OFR2 predicts that TaS2 (R-3m) (-2.4% biaxial strain in the (0001) plane, other dimensions held) has a theoretical band gap of 0.00 eV.

When Cd0.25Zn0.75S (alloy, P63mc) is measured, the band gap is 3.2 eV (film, optical absorption). r2SCAN+D3(BJ) predicts that CdZn3S4 (Amm2) has a theoretical band gap of 2.18 eV.

optB88-vdW predicts that W2NbSb (P42/mmc) (on the lattice of Ta2NbSb) has a theoretical band gap of 0.00 eV.

evGW@r2SCAN gives NaLi2F3 (I4/mmm, No. 139) a theoretical band gap of 11.39 eV.

GW (G0W0@r2SCAN) gives Al2CO (R-3m, No. 166) ((10-10) biaxial strain, ε = +1.5%) a theoretical band gap of 1.94 eV.

As measured, unstrained AgCl (Fm-3m) has a band gap of 3.0 eV. HSE predicts that rock-salt AgCl (Fm-3m) (+1.6% uniaxial strain along [111]) (remark: doubtful: the pseudopotential, basis or grid may have caused an error) has a theoretical band gap of 1.74 eV.

optB88-vdW gives AgCuIn (I4mm, No. 107) ((100) biaxial strain, ε = -4.5%) a theoretical band gap of 0.00 eV.

HSE predicts that BiTeO (I4/mmm) (remark: doubtful) has a theoretical band gap of 0.25 eV.

r2SCAN-L predicts that CaZr2Ni2 (I4/mmm, No. 139) (lattice parameters set to CaZr2Ir2 values) has a theoretical band gap of 0.00 eV.

HSE gives WMo2STe3Se2 (Cm) (-3% biaxial strain in the (001) plane) a theoretical band gap of 1.33 eV.

HSE12s+SOC gives Ga3Al2P2Bi3 (R3m, No. 160) (lattice parameters set to Ga3Al2P2Sb3 values) a theoretical band gap of 0.00 eV.

HISS gives Y2CS (R-3m, No. 166) a theoretical band gap of 0.77 eV.

BEEF-vdW predicts that CoSn2 (I4/mcm, No. 140) has a theoretical band gap of 0.00 eV.

PBEsol+D3(BJ) predicts that Sr2As2O2Se3 (C2/m) has a theoretical band gap of 0.81 eV.

HISS+SOC predicts that ZnSnAsSb (R3m, No. 160) has a theoretical band gap of 0.44 eV.

As measured, CdO (Fm-3m) has an optical gap of 2.1 eV (mostly optical gaps, may exceed electronic gap). HSE predicts that CdO (P63/mmc) has a theoretical band gap of 1.09 eV.

Experiment gives unstrained Si3N4 (P31c) an optical gap of 5.6 eV (powder, diffuse reflectance edge). HSE gives alpha-Si3N4 ((11-20) biaxial strain, ε = +1.5%) a theoretical band gap of 6.17 eV.

When unstrained Li2O (Fm-3m) is measured, the band gap is 8.0 eV. WC predicts that Li2O (Fm-3m) (-4.5% biaxial strain in the (110) plane, other dimensions held) has a theoretical band gap of 4.97 eV.

HSE gives InSbO4 (C2/m) a theoretical band gap of 2.67 eV.

LAK gives AlInGaBSb4 (Pm) a theoretical band gap of 0.16 eV.

r²SCAN predicts that Ag2In (Cmcm, No. 63) ((001) biaxial strain, ε = +1.5%) has a theoretical band gap of 0.00 eV.

r²SCAN predicts that CdPbF6 (R-3, No. 148) has a theoretical band gap of 2.46 eV.

When OsAs2 (Pnnm) is measured, the optical gap is 0.9 eV (at 300 K, by optical reflection, on a polycrystal). M06 gives omeiite (OsAs2) (Pnnm, No. 58) a theoretical band gap of 2.03 eV.

GW (G0W0@r2SCAN) predicts that SrPdTe (F-43m, No. 216) (lattice parameters set to CaPdTe values) has a theoretical band gap of 1.16 eV.

AM05 predicts that cubic perovskite SrSiO3 has a theoretical band gap of 2.70 eV.

When ZnS (P63mc) is measured, the band gap is 3.91 eV (2H, 2 K, gap at Gamma). LDA predicts that wurtzite ZnS has a theoretical band gap of 1.96 eV.

B1WC gives BaSr2Ca2Te5 (C2/m, No. 12) a theoretical band gap of 2.23 eV.

OFR2 predicts that MnCo2Sn (Fm-3m, No. 225) (uniaxial strain ε = -1.5% along [110]) has a theoretical band gap of 0.00 eV.

evGW0@PBEsol gives Sc2S2Te (Immm, No. 71) ((100) biaxial strain, ε = +3%) a theoretical band gap of 2.04 eV.

HSE predicts that LiAlS2 (P-4m2, No. 115) has a theoretical band gap of 4.34 eV.

When TiAl3 (phase not stated) is measured, the band gap is 0 eV (metallic, no gap). WC gives D022 TiAl3 a theoretical band gap of 0.00 eV.

HSE gives ZnCd2C3N6 (C2/m, No. 12) a theoretical band gap of 3.53 eV.